Computed values

At the r2SCAN meta-GGA level, chalcopyrite CuBSe$_2$ shows a bandgap temperature coefficient dE_g/dT at 300 K of -0.20 meV/K, an energy gap shift due to zero-point motion of -65 meV, a band-gap renormalisation ΔE$_g$ at T = 300 K of -103 meV, a thermal shift of the energy gap on going from 0 to 300 K of -38 meV and a Tr(ε$_∞$)/3 of 8.80.
According to r2SCAN meta-GGA, AgCuGa2Se4 in I-4 has an electron-phonon contribution to the band gap temperature coefficient at 300 K (fixed lattice) of -0.03 meV/K, a fixed-lattice el-ph contribution to ΔE$_g$(ZPR) of -27 meV and a vibrational correction to the static bandgap at 300 K without lattice expansion of -24 meV.
At the r2SCAN meta-GGA level, triclinic Ba$_3$Ge$_2$B$_6$O$_{16}$ in #2 shows an electron-phonon contribution to the band gap temperature coefficient at 300 K (fixed lattice) of -1.32 meV/K, a fixed-lattice el-ph contribution to ΔE$_g$(ZPR) of -827 meV and a vibrational correction to the static bandgap at 300 K without lattice expansion of -1083 meV.
At the r2SCAN meta-GGA level, tetragonal Ag$_2$BeGeS$_4$ in #82 shows a bandgap temperature coefficient dE_g/dT at 300 K of -0.45 meV/K, an energy gap shift due to zero-point motion of -142 meV, a band-gap renormalisation ΔE$_g$ at T = 300 K of -212 meV, a thermal shift of the energy gap on going from 0 to 300 K of -70 meV and a Tr(ε$_∞$)/3 of 6.40.
At the r2SCAN meta-GGA level, rhombohedral GaAlO$_3$ in #155 shows an electron-phonon contribution to the band gap temperature coefficient at 300 K (fixed lattice) of -0.56 meV/K, a fixed-lattice el-ph contribution to ΔE$_g$(ZPR) of -557 meV and a vibrational correction to the static bandgap at 300 K without lattice expansion of -632 meV.
At the r2SCAN meta-GGA level, triclinic Lu$_4$Hf$_3$O$_{12}$ in #2 shows an electron-phonon contribution to the band gap temperature coefficient at 300 K (fixed lattice) of -0.95 meV/K, a fixed-lattice el-ph contribution to ΔE$_g$(ZPR) of -641 meV and a vibrational correction to the static bandgap at 300 K without lattice expansion of -810 meV.
According to r2SCAN meta-GGA, zinc blende beryllium selenide has a bandgap temperature coefficient dE_g/dT at 300 K of -0.29 meV/K, an energy gap shift due to zero-point motion of -136 meV, a band-gap renormalisation ΔE$_g$ at T = 300 K of -182 meV, a thermal shift of the energy gap on going from 0 to 300 K of -46 meV and a Tr(ε$_∞$)/3 of 5.60. In experiments on BeSe (F-43m), the electronic permittivity is 6.1.
At the r2SCAN meta-GGA level, CdP2 in Pna21 shows a bandgap temperature coefficient dE_g/dT at 300 K of -0.45 meV/K, an energy gap shift due to zero-point motion of -75 meV, a band-gap renormalisation ΔE$_g$ at T = 300 K of -170 meV, a thermal shift of the energy gap on going from 0 to 300 K of -95 meV and a Tr(ε$_∞$)/3 of 8.80. In the lab, CdP2 (tetragonal) shows an electronic permittivity of 7.7 (single crystal, along c, 300 K, infrared reflectivity oscillator fit).
According to r2SCAN meta-GGA, kesterite Ag$_2$ZnSiSe$_4$ has a bandgap temperature coefficient dE_g/dT at 300 K of -0.24 meV/K, an energy gap shift due to zero-point motion of -75 meV, a band-gap renormalisation ΔE$_g$ at T = 300 K of -110 meV, a thermal shift of the energy gap on going from 0 to 300 K of -35 meV and a Tr(ε$_∞$)/3 of 7.00.
According to r2SCAN meta-GGA, alpha-silicon nitride has a thermal-expansion term (dE_g/dT)_TE at 300 K of -0.01 meV/K, a lattice expansion contribution to the zero-point renormalization of the band gap of -14 meV and a lattice-expansion term of the band-gap renormalisation at 300 K of -14 meV.
At the r2SCAN meta-GGA level, cubic Ga$_7$AlSb$_8$ in #216 shows a thermal-expansion term (dE_g/dT)_TE at 300 K of -0.11 meV/K, a lattice expansion contribution to the zero-point renormalization of the band gap of -24 meV and a lattice-expansion term of the band-gap renormalisation at 300 K of -42 meV.
According to r2SCAN meta-GGA, monoclinic MgZn$_2$Te$_3$ in #9 has a thermal-expansion term (dE_g/dT)_TE at 300 K of -0.12 meV/K, a lattice expansion contribution to the zero-point renormalization of the band gap of -21 meV and a lattice-expansion term of the band-gap renormalisation at 300 K of -44 meV.
According to r2SCAN meta-GGA, stannite copper cadmium germanium sulfide has a thermal-expansion term (dE_g/dT)_TE at 300 K of -0.09 meV/K, a lattice expansion contribution to the zero-point renormalization of the band gap of -27 meV and a lattice-expansion term of the band-gap renormalisation at 300 K of -40 meV.
According to r2SCAN meta-GGA, wurtz-stannite copper zinc silicon sulfide has a bandgap temperature coefficient dE_g/dT at 300 K of -0.40 meV/K, an energy gap shift due to zero-point motion of -121 meV, a band-gap renormalisation ΔE$_g$ at T = 300 K of -187 meV, a thermal shift of the energy gap on going from 0 to 300 K of -66 meV and a Tr(ε$_∞$)/3 of 6.70.
According to r2SCAN meta-GGA, orthorhombic inverse perovskite Sr$_3$SiO has an electron-phonon contribution to the band gap temperature coefficient at 300 K (fixed lattice) of 0.05 meV/K, a fixed-lattice el-ph contribution to ΔE$_g$(ZPR) of -35 meV and a vibrational correction to the static bandgap at 300 K without lattice expansion of -15 meV.
According to r2SCAN meta-GGA, cubic HgCd$_3$Te$_4$ in #215 has an electron-phonon contribution to the band gap temperature coefficient at 300 K (fixed lattice) of -0.11 meV/K, a fixed-lattice el-ph contribution to ΔE$_g$(ZPR) of -27 meV and a vibrational correction to the static bandgap at 300 K without lattice expansion of -52 meV.
According to r2SCAN meta-GGA, triclinic HfZr$_3$O$_8$ in #2 has an electron-phonon contribution to the band gap temperature coefficient at 300 K (fixed lattice) of -0.45 meV/K, a fixed-lattice el-ph contribution to ΔE$_g$(ZPR) of -489 meV and a vibrational correction to the static bandgap at 300 K without lattice expansion of -553 meV.
According to r2SCAN meta-GGA, rhombohedral BiMg$_2$InO$_6$ in #146 has a thermal-expansion term (dE_g/dT)_TE at 300 K of -0.10 meV/K, a lattice expansion contribution to the zero-point renormalization of the band gap of -38 meV and a lattice-expansion term of the band-gap renormalisation at 300 K of -54 meV.
At the r2SCAN meta-GGA level, scheelite-type barium tungstate shows an electron-phonon contribution to the band gap temperature coefficient at 300 K (fixed lattice) of -1.56 meV/K, a fixed-lattice el-ph contribution to ΔE$_g$(ZPR) of -658 meV and a vibrational correction to the static bandgap at 300 K without lattice expansion of -959 meV.
At the r2SCAN meta-GGA level, orthorhombic Mg$_2$SiSe$_4$ in #62 shows a thermal-expansion term (dE_g/dT)_TE at 300 K of 0.01 meV/K, a lattice expansion contribution to the zero-point renormalization of the band gap of 5 meV and a lattice-expansion term of the band-gap renormalisation at 300 K of 6 meV.
At the r2SCAN meta-GGA level, B3 beryllium telluride shows a bandgap temperature coefficient dE_g/dT at 300 K of -0.25 meV/K, an energy gap shift due to zero-point motion of -82 meV, a band-gap renormalisation ΔE$_g$ at T = 300 K of -127 meV, a thermal shift of the energy gap on going from 0 to 300 K of -45 meV and a Tr(ε$_∞$)/3 of 6.90. In experiments on BeTe (F-43m), the electronic permittivity is 7 (zinc blende, 298 K, infrared reflection).
At the r2SCAN meta-GGA level, chalcopyrite zinc silicon phosphide shows an electron-phonon contribution to the band gap temperature coefficient at 300 K (fixed lattice) of -0.27 meV/K, a fixed-lattice el-ph contribution to ΔE$_g$(ZPR) of -69 meV and a vibrational correction to the static bandgap at 300 K without lattice expansion of -119 meV.
According to r2SCAN meta-GGA, orthorhombic InAlN$_2$ in #26 has a bandgap temperature coefficient dE_g/dT at 300 K of -0.34 meV/K, an energy gap shift due to zero-point motion of -227 meV, a band-gap renormalisation ΔE$_g$ at T = 300 K of -280 meV, a thermal shift of the energy gap on going from 0 to 300 K of -53 meV and a Tr(ε$_∞$)/3 of 5.50.
At the r2SCAN meta-GGA level, scheelite-type barium molybdate shows an electron-phonon contribution to the band gap temperature coefficient at 300 K (fixed lattice) of -1.51 meV/K, a fixed-lattice el-ph contribution to ΔE$_g$(ZPR) of -682 meV and a vibrational correction to the static bandgap at 300 K without lattice expansion of -973 meV.
According to r2SCAN meta-GGA, orthorhombic BaAuSeF in #67 has a thermal-expansion term (dE_g/dT)_TE at 300 K of 0.08 meV/K, a lattice expansion contribution to the zero-point renormalization of the band gap of 2 meV and a lattice-expansion term of the band-gap renormalisation at 300 K of 22 meV.
At the r2SCAN meta-GGA level, scheelite zirconium germanate shows an electron-phonon contribution to the band gap temperature coefficient at 300 K (fixed lattice) of -0.64 meV/K, a fixed-lattice el-ph contribution to ΔE$_g$(ZPR) of -539 meV and a vibrational correction to the static bandgap at 300 K without lattice expansion of -634 meV.
According to r2SCAN meta-GGA, triclinic Al$_{11}$O$_{15}$N in #1 has an electron-phonon contribution to the band gap temperature coefficient at 300 K (fixed lattice) of -0.64 meV/K, a fixed-lattice el-ph contribution to ΔE$_g$(ZPR) of -844 meV and a vibrational correction to the static bandgap at 300 K without lattice expansion of -927 meV.
According to r2SCAN meta-GGA, spinel Tm$_2$MgSe$_4$ (remark: 4f levels left out) has a thermal-expansion term (dE_g/dT)_TE at 300 K of 0.04 meV/K, a lattice expansion contribution to the zero-point renormalization of the band gap of 6 meV and a lattice-expansion term of the band-gap renormalisation at 300 K of 13 meV.
According to r2SCAN meta-GGA, tetragonal BaSr$_2$PbF$_8$ in #139 has an electron-phonon contribution to the band gap temperature coefficient at 300 K (fixed lattice) of -2.20 meV/K, a fixed-lattice el-ph contribution to ΔE$_g$(ZPR) of -925 meV and a vibrational correction to the static bandgap at 300 K without lattice expansion of -1291 meV.
At the r2SCAN meta-GGA level, orthorhombic BaCu$_2$Te$_2$ in #62 shows an electron-phonon contribution to the band gap temperature coefficient at 300 K (fixed lattice) of -0.01 meV/K, a fixed-lattice el-ph contribution to ΔE$_g$(ZPR) of -24 meV and a vibrational correction to the static bandgap at 300 K without lattice expansion of -24 meV.
At the r2SCAN meta-GGA level, 2H-YCuO$_2$ in #194 shows a bandgap temperature coefficient dE_g/dT at 300 K of -0.62 meV/K, an energy gap shift due to zero-point motion of -299 meV, a band-gap renormalisation ΔE$_g$ at T = 300 K of -420 meV, a thermal shift of the energy gap on going from 0 to 300 K of -121 meV and a Tr(ε$_∞$)/3 of 4.60.
At the r2SCAN meta-GGA level, monoclinic Ba$_4$Te$_2$SeS in #10 shows an electron-phonon contribution to the band gap temperature coefficient at 300 K (fixed lattice) of -0.47 meV/K, a fixed-lattice el-ph contribution to ΔE$_g$(ZPR) of -103 meV and a vibrational correction to the static bandgap at 300 K without lattice expansion of -204 meV.